First-principles data

Calculations on the strontium barium hafnium oxide SrBaHf₂O₆ in P4/mmm with PBEsol yield an electron band mass of 0.47 m0.

With PBEsol, we obtain for VCo2Al in Fm-3m (remark: without LO-TO splitting) a top zone-centre optical mode of 362 cm^-1.

With r2SCAN, we obtain for wurtzite InN in P63mc (+1.5% uniaxial strain along [1-100], other dimensions held) a lowest q = 0 optical phonon frequency ν_opt (minus sign if imaginary) of 87.58 cm^-1.

Calculations on the hafnium zirconium molybdenum oxide HfZrMo₂O₈ in C222 with PBEsol yield a formation energy per atom of -2.72 eV/atom.

With r2SCAN, we obtain for antifluorite dimagnesium plumbide (at a pressure of 6 GPa) an a of 6.573 angstrom, a mass density of 5.984 g/cc, a ⟨dNN⟩ of 2.846 angstrom, a shortest Pb nearest-neighbour distance of 2.846 angstrom, a maximum first-shell Pb–neighbour separation r_max of 2.846 angstrom and a change in cell volume of -10.51 %. Experiment gives Mg2Pb (antifluorite, Fm-3m) at ambient pressure a density of 5.1 g/cm³. Experiment gives Mg2Pb (fluorite type, Fm-3m) at ambient pressure a = 6.84 Å.

With PBEsol, we obtain for Ce2CdSnO6 in R3 a lowest q = 0 optical phonon frequency ν_opt (minus sign if imaginary) of 77.64 cm^-1.

With PBE, we obtain for WMoGeSi3 in P4mm (+2.4% biaxial strain in the (001) plane) a D(E) averaged from about 0.4 eV below to about 0.4 eV above EF of 0.149 states/eV per atom, a strain energy per atom of 21.41 meV per atom and an average in-plane stress (tensile positive) of 9.874 GPa.

With PBEsol, we obtain for hexagonal barium zirconium selenide a formation energy per atom of -1.62 eV/atom.

Calculations on bcc elemental thallium with SCAN yield an average volume per atom of 29.4 A^3/atom. Measurements on it find a volume of 29.25 Å³/atom (diffraction).

With GFN1-xTB (tight binding), we obtain for Bi₃SbTe₆ in R3m (-1.5% (0001) biaxial strain) a strain energy per atom of 2.512 meV per atom and an average in-plane stress (tensile positive) of -0.900 GPa.

Calculations on a sheet of HfSiTe (+1% biaxial strain in its plane) with MS2 (remark: doubtful) yield a D(E) averaged from about 0.2 eV below to about 0.2 eV above EF of 0.295 states/eV per atom.

Calculations on A7 elemental antimony (+1.2% (0001) biaxial strain) with r2SCAN yield an average volume per atom of 31.8 A^3/atom. Experiment gives unstrained Sb (R-3m) a volume of 29.96 Å³/atom (4 K, diffraction).